DFT results

According to r²SCAN, MgZnO2 in Pmmn (+3.6% uniaxial strain along [001]) has a calculated lowest direct bandgap of 2.807 eV. In the lab, MgZnO2 (alloy, P63mc) shows a band gap of 4.5 eV (film).
At the SCAN level, rock-salt VC in Fm-3m (-1% biaxial strain in the (001) plane) shows a density of states within about 0.2 eV of the Fermi energy of 0.526 states/eV per atom, a mean Fermi speed of 4.994 10⁵ m/s, an E_strain of 4.969 meV per atom and a direction-averaged in-plane stress σ_ip (positive for tension) of -7.347 GPa.
At the PBE level, ordered Mg0.25Cd0.5Zn0.25Te in Cm, no. 8 ((001)-plane biaxial strain: +2%) shows a cell volume per atom of 34.7 Å3/atom.
According to PBE, LaScO3 in C2/m (at 6 GPa) has a maximum first-shell O–neighbour separation r_max of 2.585 Å and a dilatation ΔV/V of -4.819 %.
At the RPBE level, Nb3Ga in Pm-3n (on the lattice of V3Ga) shows a density of states within about 0.2 eV of the Fermi energy of 1.013 states/eV per atom.
According to HSE06@PBE, Sn2PbSrO6 in P4/mmm, no. 123 has a calculated lowest direct bandgap of 4.167 eV.
According to PBE, ordered AlAs0.5Sb0.5 in P3m1, no. 156 (+2% [0001] uniaxial strain) has a unit cell dimension a of 4.201 Å, a lattice constant c of 7.089 Å, a mass density of 3.842 g/cm3, an average nearest-neighbor distance ⟨d_NN⟩ of 2.560 Å, a min. Al–1NN distance of 2.525 Å and a maximum first-shell Al–neighbour separation r_max of 2.726 Å.
At the r²SCAN level, HfZrO4 in Pc shows a CBM effective mass of 2.33 m_e.
At the PBEsol level, ordered Ga0.4Al0.6P0.4As0.6 in Imm2, no. 44 shows a CBM effective mass of 0.20 m_e.
At the PBEsol level, ordered Sn0.5Si0.5O2 in Cmmm, no. 65 shows a bulk modulus B_0 of 241 GPa.
At the r²SCAN level, PdCo in P63/mmc, no. 194 shows a density of states within about 0.2 eV of the Fermi energy of 0.993 states/eV per atom, a mean Fermi speed of 3.543 10⁵ m/s, a spin polarization near E_F of -74.79 % and a max. atomic spin moment m_s of 2.108 μ_B. In the lab, Co0.5Pd0.5 (alloy, Fm-3m) shows an ordered moment of 1.97 μB (for Co, magnetic diffuse neutron scattering).
At the r²SCAN level, ordered HgBr0.5I0.5 in I4mm, no. 107 shows a mass density of 7.257 g/cm3, an average nearest-neighbor distance ⟨d_NN⟩ of 2.634 Å, a unit cell dimension a of 4.912 Å, a lattice constant c of 11.53 Å and a mean radius of the first coordination shell around the bromine site of 2.594 Å.
At the PBE level, Rh2CaO4 in Fd-3m, no. 227 shows a unit cell dimension a of 8.977 Å, a mass density of 5.690 g/cm3, an average nearest-neighbor distance ⟨d_NN⟩ of 2.109 Å, a min. Rh–1NN distance of 2.087 Å and a maximum first-shell Rh–neighbour separation r_max of 2.087 Å.
According to PBE+D3, double perovskite cesium silver antimony bromide has a cell volume per atom of 36.3 Å3/atom.
According to PBEsol, cesium silver indium chloride double perovskite in Fm-3m, no. 225 (-2% [111] uniaxial strain) has a cell volume per atom of 27.8 Å3/atom. Measurements on unstrained Cs2AgInCl6 (Fm-3m) find a volume of 28.68 Å³/atom (213 K, diffraction).
According to PBEsol, Mo2Ta2CN3 in C2/m, no. 12 has a mean distance d_avg of the 6 nearest atoms from the Mo site of 2.173 Å.
At the MACE-MPA-0 (machine-learned potential) level, α-germanium telluride in R3m, no. 160 ((0001)-plane biaxial strain: -1.6%) (remark: without LO-TO splitting) shows a highest-frequency Γ mode without LO–TO splitting of 150 cm^-1. Measurements on unstrained GeTe (rhombohedral, R3m) find a highest zone-centre phonon of 123 cm⁻¹ (A1 mode, Raman).
At the GW (G₀W₀@PBE) level, ordered Ge0.5Si0.5O2 in Cmmm, no. 65 shows a calculated E_g of 5.56 eV.
According to PBEsol, PtCoMn2 in P4/mmm, no. 123 (remark: without LO-TO splitting) has a highest-frequency Γ mode without LO–TO splitting of 302 cm^-1.
At the LAK level, GeSb2S4 in R3m, no. 160 (-1% [0001] uniaxial strain) shows a harmonic mean of the directional hole effective masses of 0.554 m_e.
At the PBEsol level, fcc indium shows a cell volume per atom of 25.6 Å3/atom. Measurements on In (I4/mmm) find a volume of 26.02 Å³/atom (diffraction).
At the PBE level, Ni3PdFe2Mn2 in Pmmm, no. 47 (-1.5% [010] uniaxial strain) shows a density of states within about 0.2 eV of the Fermi energy of 1.087 states/eV per atom, a spin polarization near E_F of -48.38 %, a max. atomic spin moment m_s of 3.363 μ_B, an E_strain of 0.841 meV per atom and a uniaxial stress σ (positive in tension) of -1.295 GPa.
According to PBEsol, α-sodium hydroxide in Cmcm, no. 63 (P21/m symmetry prior to optimization) has an energy difference ΔE with respect to the Cmcm phase of 0.00 meV per atom.
According to LDA, a 2D sheet of ordered Hf0.5Zr0.5SnTe4 (under an in-plane biaxial strain of +0.75%) has a density of states within about 0.2 eV of the Fermi energy of 0.361 states/eV per atom.
According to GFN1-xTB (tight binding), gallium arsenide (GaAs) has a G_VRH of 29.83 GPa, a Hill-averaged Young's modulus of 75.94 GPa, a C11 of 83.80 GPa, a C12 of 41.63 GPa, a C44 of 37.64 GPa and an isotropic Poisson ratio (VRH) of 0.273. In experiments on it, the shear modulus is 46.6 GPa, the Young's modulus is 123 GPa, the C11 is 118.1 GPa, the C12 is 53.8 GPa (zincblende, 300 K, recommended value), the C44 is 59.4 GPa (zinc blende, 300 K) and the Poisson's ratio is 0.25.
At the PBEsol level, Rh4SiAs in R-3m, no. 166 shows a density of states within about 0.2 eV of the Fermi energy of 0.515 states/eV per atom.
At the PBEsol level, rutile-type zirconia in P42/mnm, no. 136 (biaxially strained by +3.6% in the (001) plane, cell otherwise fixed) shows a lowest ω_opt(Γ) (< 0 if imaginary) of 110.6 cm^-1.
At the revPBE+D3(BJ) level, CdPbI4 in P3m1, no. 156 shows a cell volume per atom of 37.7 Å3/atom.
At the PBE level, cubic double perovskite InAgCs2I6 shows a cell volume per atom of 43.4 Å3/atom.
At the PBEsol level, Pb4Pd in Ccce, no. 68 (remark: doubtful) shows a density of states within about 0.2 eV of the Fermi energy of 0.506 states/eV per atom.
According to vdW-DF-cx, In2Si2O7 in C2/m has a calculated lowest direct bandgap of 2.555 eV.
According to LDA, MnCrTe2 in Pnnm, no. 58 has a maximum first-shell Te–neighbour separation r_max of 2.669 Å.